DFT results

compound, symmetry, case, theory, result, measured
Ba3HfTi2O9, Cm, -2.25% biaxial strain in the (001) plane, DFT-PBE, calculated band gap E_g 2.10 eV, -
Ba₂SrNi₂O₅, No. 71, -, PBE+U, a-axis length 3.629 angstrom; cell parameter along the b axis 4.207 angstrom; lattice parameter c 21.09 angstrom, -
gamma-lithium metaaluminate, -, -, DFT-PBEsol, formation energy from the elements -2.79 eV/atom, "formation enthalpy = -1190 kJ/mol, or -3.08 eV/atom (298 K, Kubaschewski's thermochemical tables)"
HfNb₂TaSi₄, No. 25, -, DFT-PBEsol, calculated band gap E_g 0.00 eV, -